BaMgCu2P2 in P-3m1 by DFT (r2SCAN) → unit-cell parameter a 4.065 angstrom, length of lattice vector c 7.851 angstrom, density ρ 5.182 g/cm3, average nearest-neighbor distance ⟨dNN⟩ 2.573 angstrom
Al2 As4 B1 In1 in No. 156 by DFT (r2SCAN) → volume per atom 22 Å3/atom
Cu1 Ni1 Sc1 Sn1 in No. 216 by DFT (PBEsol) → Debye temperature (elastic) 337.7 K
HgZnTe2 in R3m by M06-SX → volume per atom 32 Å3/atom
PbNb2O6 in C2/m, +3% biaxial strain in the (001) plane by DFT (r2SCAN) → volume per atom 15 Å3/atom [measured: unstrained PbNb2O6 (R3m): volume 13.62 Å³/atom (diffraction)]
Cr1 F6 Rb1 in No. 148 by hybrid DFT (HSE06) (remark: doubtful) → lowest q = 0 optical phonon frequency ν_opt (minus sign if imaginary) -181.4 1/cm
Cd2 Hg1 Mg1 O4 in No. 160 by DFT (r2SCAN) → volume per atom 15 Å3/atom
Na1 Se1 Te1 Y1 in No. 160 by DFT (LDA) → formation energy per atom -1.6 eV per atom
ordered Sn0.375Ge0.625 in No. 215 by SCAN → volume per atom 27 Å3/atom
Ca1 La1 Ru2 Sn2 in No. 99 by optB88-vdW → volume per atom 24 Å3/atom
Au2 Cu1 Ta1 in No. 123 by PET-OMat-S (machine-learned potential) → formation energy per atom -0.1 eV per atom
Al1 Si2 Zr2 in No. 15 by DFT (PBEsol) (remark: without LO-TO splitting) → top zone-centre optical mode 441 1/cm
Br5 Ga1 K4 in No. 79, +3% biaxial strain parallel to (001), zero out-of-plane strain by DFT (r2SCAN) (remark: without LO-TO splitting) → top zone-centre optical mode 125 1/cm
Ag1 V3 in No. 65 by DFT (r2SCAN) → average DOS within approximately ±0.2 eV of the Fermi level 1.031 states/eV per atom, mean Fermi velocity ⟨vF⟩ 2.902 10⁵ m/s, direction-averaged Drude plasma frequency 4.922 eV, ρ × λ (directional average) 7.876 10⁻¹⁶ Ω m²
gamma′-Ni3Al in Pm-3m by optB88-vdW → calculated bandgap 0.0 eV [measured: band gap 0 eV (Cu3Au type, a metal, no gap)]
C1 N2 Nb2 V1 in No. 38, at the lattice parameters of TaNb2CN2 by LAK → calculated bandgap 0.0 eV
Ba1 In2 Mg2 Na1 in No. 164 by DFT (r2SCAN) → average DOS within approximately ±0.2 eV of the Fermi level 0.593 states/eV per atom, direction-averaged Drude plasma frequency 3.619 eV, Drude ħω_p (ab-plane component) 4.022 eV, Drude plasma energy ħω_p along the c axis 2.636 eV, ρ × λ (directional average) 20.32 10⁻¹⁶ Ω m², bulk resistivity × MFP, basal plane 16.83 10⁻¹⁶ Ω m²
Ti7Au in P4/mmm by DFT (PBEsol) → compression modulus 126 GPa
Ni1 O1 in No. 166 by MS0 → largest on-site spin moment 1.600 μ_B [measured: ordered moment 2 μB (rhombohedral, for Ni, neutron diffraction)]
Ba1 Ca1 Sr2 Te4 in No. 10 by rev-vdW-DF2 (remark: doubtful) → me* 0.30 m_e
Li2 Na1 Nb3 O6 in No. 8 by r2SCAN+D3(BJ)-ATM → mean electronic dielectric constant ε∞ 7.961, polarization-averaged long-wavelength refractive index 2.822
Ge1 P1 Tl1 in No. 156 by hybrid DFT (HSE06) → lowest q = 0 optical phonon frequency ν_opt (minus sign if imaginary) 35.02 1/cm
Ga2 In5 P7 in No. 44 by r2SCAN+D4 (remark: doubtful: it includes the strain energy of another functional's geometry) → formation energy per atom -0.4 eV per atom
AgInTe2 in R3m by vdW-DF-cx → elastic tensor component C13 28.52 GPa, elastic tensor component C33 58.50 GPa, elastic tensor component C44 9.10 GPa, ν_VRH 0.414, polycrystalline P-wave velocity 3.027 km/s, polycrystalline transverse sound velocity 1.160 km/s [measured: AgInTe2 (I-42d): longitudinal speed of sound 3.125 km/s (polycrystal, 295 K, ultrasonic pulse-echo); AgInTe2 (diamond-like, I-42d): transverse speed of sound 1.516 km/s (ceramic, ultrasonic resonance interference)]